CaPd2As2 (space group I4/mmm)
functional: SevenNet-l3i5 (machine-learned potential)
remark: without LO-TO splitting
top optical phonon: 238 cm-1

hexagonal ZnSe
functional: GGA-PBEsol
volume: 22.5 Å³/atom
lab value: volume 22.39 Å³/atom (diffraction)

CdMgSe2 (space group P3m1)
functional: MACE-MPA-0+D3(BJ) (machine-learned potential)
energy of formation: -0.91 eV/atom

Li8Se3O (space group Pm-3m, #221)
functional: RPBE
remark: doubtful: the cell is unstable against strain in DFT
elastic constant C11: 79.11 GPa
elastic constant C12: 14.28 GPa
elastic constant C44: -154.4 GPa